Calculated properties

- Ga$_{2}$Al$_{2}$PAs$_{3}$ (space group Pmm2): DFT (r2SCAN) incompressibility 78 GPa
- MoRu$_{6}$Al$_{5}$ (space group Immm): DFT-PBEsol incompressibility 236 GPa
- FeRh$_{5}$Ga$_{4}$ (space group P4/mmm): PET-OMat-S (machine-learned potential) incompressibility 177 GPa
- MnFe4Co (space group P3m1): DFT (r2SCAN) incompressibility 315 GPa
- Mo$_{2}$S$_{2}$SeTe (space group Pm): rVV10 incompressibility 49 GPa
- Rb$_{2}$LiCdF$_{6}$ (space group Fm$\bar{3}$m): DFT-PBEsol incompressibility 44 GPa
- HfTa$_{3}$C$_{2}$ (space group P$\bar{3}$m1): hybrid DFT (HSE06) incompressibility 241 GPa
- TiMn$_{2}$Sb (space group Fm$\bar{3}$m): DFT-PBEsol incompressibility 208 GPa
- TiV$_{2}$Mn (space group Immm): DFT-PBEsol incompressibility 197 GPa
- LaAuGaAl$_{2}$ (space group Imm2): DFT-PBEsol incompressibility 92 GPa
- Ba$_{3}$SnCl$_{2}$ (space group Immm): DFT-PBEsol incompressibility 23 GPa
- PdPt$_{3}$Ni$_{6}$ (space group Pm): MACE-MPA-0 (machine-learned potential) incompressibility 208 GPa
- Ti8Co3Ni (space group C2/m): EAM (force field) incompressibility 121 GPa
- Pd$_{5}$Ni (space group R32): MEAM (force field) incompressibility 191 GPa
- Nb8Au (space group I4/mmm): PET-MAD-S 1.6 (machine-learned potential) incompressibility 141 GPa
- CuAgP2Se2 (space group Pmc21): PET-OMat-S (machine-learned potential) incompressibility 57 GPa
- Fe$_{2}$PdMn$_{3}$Ni$_{9}$ (space group Imm2): PET-OMat-S (machine-learned potential) incompressibility 157 GPa
- Au2In (space group Cmc21): PET-OMAD-S (machine-learned potential) incompressibility 104 GPa
- CaY$_{2}$Au$_{3}$ (space group P4/mmm): PET-OMat-S (machine-learned potential) incompressibility 64 GPa
- SrAuP (space group Immm): DFT-PBEsol incompressibility 72 GPa
- Zr2Co (space group I4/mcm): DFT-PBEsol incompressibility 122 GPa [experiment: bulk modulus = 100 GPa (tetragonal CuAl2-type, 303 K, high-pressure synchrotron XRD)]
- Ni$_{3}$PdPt$_{4}$Sn$_{4}$ (space group Cm): PET-OMat-S (machine-learned potential) incompressibility 120 GPa
- Cd$_{4}$HgSe$_{5}$ (space group R3m): Stillinger-Weber (force field) incompressibility 53 GPa
- Sc$_{7}$TiMo$_{2}$Al$_{6}$ (space group C2): PET-OMAD-S (machine-learned potential) incompressibility 87 GPa